r2SCAN predicts that CaAgCuSi2 in I-4m2 (1.5 GPa) has a volume change of -1.583 %. r2SCAN predicts that CaPdGa2Sn in I4mm has an E_form of -0.59 eV/atom. Experimentally, ZnIn2Te4 (I-4) has a highest zone-centre phonon of 171 cm⁻¹ (far-infrared reflectivity). r²SCAN+D3(BJ) gives ZnIn2Te4 in R3m (remark: without LO-TO splitting) a highest phonon wavenumber at q = 0 (without LO–TO splitting) of 195 cm⁻¹. HSE06 predicts that YTiSi in P4/nmm has an E_form of -0.74 eV/atom. SevenNet-0 (machine-learned potential) predicts that Ag2PbGeCl6 in R3 has a V/N of 28.9 A^3/atom. PET-OMat-S (machine-learned potential) predicts that Co4Zn in I4/m (4 GPa) (remark: without LO-TO splitting) has a highest phonon wavenumber at q = 0 (without LO–TO splitting) of 264 cm⁻¹. vdW-DF3-opt2 gives Sn3Si7 in I-4m2 (+3% [110] uniaxial strain) an energy relative to the unstrained structure of 5.554 meV/atom and a stress along the uniaxial loading direction (positive for tension) of 2.529 GPa. PET-OMat-S (machine-learned potential) predicts that Hf6MoWCo4 in I4/mmm has a lowest zone-center optical phonon frequency (negative if imaginary) of 60.21 cm⁻¹. r2SCAN gives W4Nb3Mo in Cm (biaxial ε∥ = -0.75%, (001) plane) a D(E) averaged from about 0.2 eV below to about 0.2 eV above EF of 0.464 states/eV per atom, an energy relative to the unstrained structure of 2.152 meV/atom and an average of the two in-plane principal stresses (tension taken as positive) of -2.727 GPa. PBEsol predicts that TbAgTe2 in P-42_1m (1.5 GPa) has a computed band gap of 0.18 eV. HSE06 predicts that Sr4BiTe2Br in I4/mmm has an E_form of -1.76 eV/atom. PBEsol gives Li2SrTe2 in P-3m1 a C13 of 19.62 GPa, a C33 of 58.06 GPa, a C44 of 20.70 GPa, an isotropic Poisson ratio (VRH) of 0.245, a longitudinal wave velocity of the polycrystalline aggregate of 3.667 km s⁻¹ and a transverse elastic wave velocity in the polycrystal of 2.132 km s⁻¹. HSE06 gives Ag3ZnIn2 in P4/mmm a lowest zone-center optical phonon frequency (negative if imaginary) of 31.55 cm⁻¹. r²SCAN+SOC predicts that NbMo3 in P4_2/mmc has a V/N of 16.4 A^3/atom. HSE06 predicts that W2Ge in P-3m1 has a computed band gap of 0.00 eV. PBEsol gives Cd4S3O in P-43m a V/N of 22.4 A^3/atom.